| compound | space group | system | theory | remark | result | observed |
|---|---|---|---|---|---|---|
| Sr2AuCuP2 | #187 | - | GGA-PBEsol | - | elastic constant C33 93.69 GPa; elastic constant C44 38.38 GPa; Hill-averaged Poisson ratio 0.255; v_L (polycrystal) 4.505 km s⁻¹; polycrystalline transverse sound velocity 2.582 km s⁻¹; Debye temperature (elastic) 307.7 K | - |
| Ba2Au4InSi3 | #115 | - | GGA-PBEsol | - | elastic constant C33 122.2 GPa; elastic constant C44 43.22 GPa; Hill-averaged Poisson ratio 0.319; v_L (polycrystal) 3.714 km s⁻¹; polycrystalline transverse sound velocity 1.913 km s⁻¹; Debye temperature (elastic) 228.5 K | - |
| ZnIn2GeN4 | #121 | - | GGA-PBEsol | - | elastic constant C33 208.5 GPa; elastic constant C44 99.48 GPa; Hill-averaged Poisson ratio 0.305; v_L (polycrystal) 6.095 km s⁻¹; polycrystalline transverse sound velocity 3.227 km s⁻¹; Debye temperature (elastic) 453.6 K | - |
| Ge3SSe5 | P31m | on the lattice of Pt3SSe5 | r2SCAN+D3(BJ) | - | elastic constant C33 52.41 GPa; elastic constant C44 16.69 GPa; Hill-averaged Poisson ratio 0.358 | - |
| Ga2PAs | #166 | - | GGA-PBEsol | - | elastic constant C33 167.6 GPa; elastic constant C44 40.27 GPa; Hill-averaged Poisson ratio 0.233; estimated Vickers hardness (empirical correlation) 6.957 GPa; v_L (polycrystal) 5.294 km s⁻¹; polycrystalline transverse sound velocity 3.124 km s⁻¹ | - |
| Ti2NiAl3 | #166 | - | GGA-PBEsol | - | elastic constant C33 271.6 GPa; elastic constant C44 93.14 GPa; Hill-averaged Poisson ratio 0.214; v_L (polycrystal) 7.707 km s⁻¹; polycrystalline transverse sound velocity 4.647 km s⁻¹; Debye temperature (elastic) 626.5 K | - |
| Ga3AsBi2 | #123 | - | GGA-PBEsol | - | elastic constant C33 69.50 GPa; elastic constant C44 20.35 GPa; Hill-averaged Poisson ratio 0.354; v_L (polycrystal) 3.119 km s⁻¹; polycrystalline transverse sound velocity 1.482 km s⁻¹; Debye temperature (elastic) 176.1 K | - |
| Cd3ZnSe2Te2 | R3m | - | GGA-PBEsol | - | elastic constant C33 80.93 GPa; elastic constant C44 14.41 GPa; Hill-averaged Poisson ratio 0.346; v_L (polycrystal) 3.517 km s⁻¹; polycrystalline transverse sound velocity 1.708 km s⁻¹; Debye temperature (elastic) 184.7 K | - |
| Ca2TaCo4Si3 | #115 | - | GGA-PBEsol | - | elastic constant C33 184.5 GPa; elastic constant C44 64.36 GPa; Hill-averaged Poisson ratio 0.306; v_L (polycrystal) 5.768 km s⁻¹; polycrystalline transverse sound velocity 3.050 km s⁻¹; Debye temperature (elastic) 410.9 K | - |
| LaIr2Sn2 | #139 | - | r²SCAN | - | elastic constant C33 188.7 GPa; elastic constant C44 58.09 GPa; Hill-averaged Poisson ratio 0.302; v_L (polycrystal) 4.145 km s⁻¹; polycrystalline transverse sound velocity 2.207 km s⁻¹; Debye temperature (elastic) 261.6 K | - |
| Sr3Ga | P4/mmm | - | HSE | - | elastic constant C33 25.27 GPa; elastic constant C44 14.66 GPa; Hill-averaged Poisson ratio 0.227; v_L (polycrystal) 3.180 km s⁻¹; polycrystalline transverse sound velocity 1.890 km s⁻¹; Debye temperature (elastic) 178.7 K | - |
| SrTa2O6 | #123 | - | GGA-PBEsol | - | elastic constant C33 440.4 GPa; elastic constant C44 56.22 GPa; Hill-averaged Poisson ratio 0.300; v_L (polycrystal) 6.825 km s⁻¹; polycrystalline transverse sound velocity 3.645 km s⁻¹; Debye temperature (elastic) 506.8 K | - |
| CdAl2Te4 | #111 | fixed ZnAl2Te4 cell | DFT-LDA | - | elastic constant C33 61.69 GPa; elastic constant C44 24.94 GPa; Hill-averaged Poisson ratio 0.324; v_L (polycrystal) 3.681 km s⁻¹; polycrystalline transverse sound velocity 1.880 km s⁻¹; Debye temperature (elastic) 204.4 K | - |
| Ni5AuIn2 | #139 | - | HISS | doubtful | elastic constant C33 154.4 GPa; elastic constant C44 74.16 GPa; Hill-averaged Poisson ratio 0.311; v_L (polycrystal) 4.176 km s⁻¹; polycrystalline transverse sound velocity 2.189 km s⁻¹; Debye temperature (elastic) 296.1 K | - |
| NbWMoS6 | #156 | - | HSE06+D3(BJ) | - | elastic constant C33 81.37 GPa; elastic constant C44 29.44 GPa; Hill-averaged Poisson ratio 0.206 | - |
| Ti3FeTe6 | #148 | - | GGA-PBEsol | - | elastic constant C33 126.3 GPa; elastic constant C44 75.55 GPa; Hill-averaged Poisson ratio 0.209; v_L (polycrystal) 4.357 km s⁻¹; polycrystalline transverse sound velocity 2.642 km s⁻¹; Debye temperature (elastic) 309.9 K | - |
| YSc4N5 | I4/m | - | r²SCAN | - | elastic constant C33 386.9 GPa; elastic constant C44 161.2 GPa; Hill-averaged Poisson ratio 0.193; v_L (polycrystal) 9.342 km s⁻¹; polycrystalline transverse sound velocity 5.761 km s⁻¹; Debye temperature (elastic) 823.3 K | - |
| ScAuGa | #187 | - | GGA-PBEsol | - | elastic constant C33 147.4 GPa; elastic constant C44 48.58 GPa; ω_max(Γ) of the simulation cell 244.6 1/cm; Hill-averaged Poisson ratio 0.293; v_L (polycrystal) 4.396 km s⁻¹; polycrystalline transverse sound velocity 2.380 km s⁻¹ | - |
| ZrS2 | R-3m | - | r2SCAN+D3(BJ) | - | elastic constant C33 34.97 GPa; elastic constant C44 4.38 GPa; Hill-averaged Poisson ratio 0.274 | - |
| Nb5C4N | #166 | - | r²SCAN | - | elastic constant C33 525.9 GPa; elastic constant C44 209.8 GPa; Hill-averaged Poisson ratio 0.237; v_L (polycrystal) 8.538 km s⁻¹; polycrystalline transverse sound velocity 5.013 km s⁻¹; Debye temperature (elastic) 740.2 K | - |
| Y4AlS3 | I4/mmm | on the lattice of Y4InS3 | HSEsol | - | elastic constant C33 190.5 GPa; elastic constant C44 36.82 GPa; Hill-averaged Poisson ratio 0.220; v_L (polycrystal) 5.697 km s⁻¹; polycrystalline transverse sound velocity 3.414 km s⁻¹; Debye temperature (elastic) 397.5 K | - |
| PdAu6Sn | I4/mmm | - | GGA-PBEsol | - | elastic constant C33 186.7 GPa; elastic constant C44 49.71 GPa; Hill-averaged Poisson ratio 0.404; v_L (polycrystal) 3.463 km s⁻¹; polycrystalline transverse sound velocity 1.392 km s⁻¹; Debye temperature (elastic) 181.9 K | - |
| LuGaSn2 | #129 | - | GGA-PBEsol | - | elastic constant C33 107.2 GPa; elastic constant C44 22.13 GPa; Hill-averaged Poisson ratio 0.339; v_L (polycrystal) 3.341 km s⁻¹; polycrystalline transverse sound velocity 1.649 km s⁻¹; Debye temperature (elastic) 196.0 K | - |
| Ti4CoZn3 | #123 | - | r²SCAN | - | elastic constant C33 154.9 GPa; elastic constant C44 23.81 GPa; Hill-averaged Poisson ratio 0.391; v_L (polycrystal) 5.353 km s⁻¹; polycrystalline transverse sound velocity 2.268 km s⁻¹; Debye temperature (elastic) 312.4 K | - |
| LaNbO4 | #141 | - | HSE | - | elastic constant C33 254.6 GPa; elastic constant C44 27.24 GPa; Hill-averaged Poisson ratio 0.364; v_L (polycrystal) 5.716 km s⁻¹; polycrystalline transverse sound velocity 2.645 km s⁻¹; Debye temperature (elastic) 349.2 K | - |
| 2H-NbSe2 | P63/mmc | - | rev-vdW-DF2 | doubtful: a label or description may not fit the structure that was computed | elastic constant C33 51.22 GPa; elastic constant C44 6.24 GPa | C33 = 52 GPa, C44 = 19 GPa |
| BiBr3 | #148 | - | HSE06+D3 | - | elastic constant C33 9.72 GPa; elastic constant C44 2.38 GPa; Hill-averaged Poisson ratio 0.286 | - |
| Hf8Ru3Pd | P4/mmm | - | r²SCAN | - | elastic constant C33 207.9 GPa; elastic constant C44 72.69 GPa; Hill-averaged Poisson ratio 0.293; v_L (polycrystal) 4.292 km s⁻¹; polycrystalline transverse sound velocity 2.324 km s⁻¹; Debye temperature (elastic) 291.2 K | - |
| TaCoGe2 | P4/nmm | - | GGA-PBEsol | - | elastic constant C33 270.7 GPa; elastic constant C44 121.2 GPa; Hill-averaged Poisson ratio 0.265; v_L (polycrystal) 5.343 km s⁻¹; polycrystalline transverse sound velocity 3.021 km s⁻¹; Debye temperature (elastic) 411.7 K | - |
| Sc3O | #193 | - | r²SCAN | - | elastic constant C33 198.5 GPa; elastic constant C44 57.10 GPa; Hill-averaged Poisson ratio 0.237; v_L (polycrystal) 6.835 km s⁻¹; polycrystalline transverse sound velocity 4.014 km s⁻¹; Debye temperature (elastic) 502.4 K | - |
| Sc3Zn2In | #123 | - | BEEF-vdW | - | elastic constant C33 89.25 GPa; elastic constant C44 64.24 GPa; Hill-averaged Poisson ratio 0.261; v_L (polycrystal) 4.839 km s⁻¹; polycrystalline transverse sound velocity 2.753 km s⁻¹; Debye temperature (elastic) 334.4 K | - |
| Cs2MgH4 | #139 | - | AM05 | - | elastic constant C33 22.47 GPa; elastic constant C44 8.20 GPa; Hill-averaged Poisson ratio 0.170; v_L (polycrystal) 3.002 km s⁻¹; polycrystalline transverse sound velocity 1.893 km s⁻¹; Debye temperature (elastic) 229.5 K | - |